Calculated properties

At the optB88-vdW level, MnBr2 in P4/nbm shows a calculated energy band gap of 1.41 eV. Experiment gives MnBr2 (P-3m1) a band gap of 4.4 eV (film, 1 layer, 1.7 K, scanning tunnelling spectroscopy).
At the TASK level, TlMgO6I in P312 shows a calculated energy band gap of 1.37 eV.
According to HSE, ordered Cs0.5Rb0.5O in C2/c (with the lattice vectors of CsKO2) has a calculated energy band gap of 3.55 eV.
At the GGA-PBEsol level, Ti3Ta2Si4 in P2_1/c (with the lattice vectors of Zr2Ti3Si4) shows a calculated energy band gap of 0.00 eV.
At the r²SCAN level, Ni3YB2 in P6/mmm (with the lattice vectors of YRh3B2) shows a calculated energy band gap of 0.00 eV.
According to DFT-LDA, WCdN2 in P6_3/mmc has a calculated energy band gap of 0.00 eV.
According to HSE, Ta3Ti2Si4 in P2_1/c (with the lattice vectors of Hf2Ta3Si4) has a calculated energy band gap of 0.00 eV.
At the HSE06+D3 level, C7H4Br2O in P2_1 shows a calculated energy band gap of 3.59 eV.